Simulation summary

| Compound | Symmetry | System | expt. | Theory | Remark | Result |
|---|---|---|---|---|---|---|
| monoclinic Ga6N5P | Cm, monoclinic | under uniaxial strain of +4.5% in the [010] direction | - | DFT (PBEsol) | - | strain energy 17.55 meV per atom; uniaxial stress (tension positive) 9.817 GPa |
| trigonal ordered HfS1.25Se0.25Te0.5 | P3m1, trigonal | under an applied pressure of 2 GPa | - | PBE+D3(BJ) | - | computed band gap 0.00 eV |
| rhombohedral RuCo2NiSi8 | R3m, rhombohedral | -1% (10-10) biaxial strain | - | LAK | - | density of states within about 0.4 eV of the Fermi energy 0.297 states/eV per atom |
| monoclinic ordered In0.25Ga0.25Al0.5N | Cm, monoclinic | - | - | PET-OMat-S (machine-learned potential) | - | average volume per atom 12.2 Å3/atom |
| monoclinic SbB2N3 | C2/m, monoclinic | - | - | DFT (PBEsol) | doubtful | computed lowest direct bandgap 0.570 eV |
| Ag | - | - | shear modulus 30.3 GPa (fcc), Young's modulus 80 GPa (fcc, 293 K), Poisson's ratio 0.37 (fcc, annealed), longitudinal speed of sound 3700 m/s (298 K, approximate typical value), transverse speed of sound 1610 m/s (298 K), Debye temperature 215 K (fcc, 298 K) | SevenNet-0 (machine-learned potential) | - | Voigt–Reuss–Hill shear modulus 15.75 GPa; VRH-averaged elastic modulus E 44.67 GPa; Poisson's ratio (Hill) 0.418; longitudinal sound velocity v_l (polycrystalline) 3.364 km s⁻¹; speed of sound (shear waves, polycrystal) 1.261 km s⁻¹; Debye temperature (elastic) 162.3 K |
| orthorhombic HfSn2GeO8 | Pmmm, orthorhombic | (100) in-plane biaxial strain of +1.6%, no out-of-plane cell relaxation | - | PBE0@PBE | - | computed band gap 3.46 eV |
| cubic SrSnO3 | Pm-3m, cubic | under uniaxial strain of -2% in the [001] direction | unstrained SrSnO3 (Pnma): band gap 3.9 eV (powder, 295 K, UV-Vis-NIR reflectance) | SCAN | - | computed band gap 1.81 eV |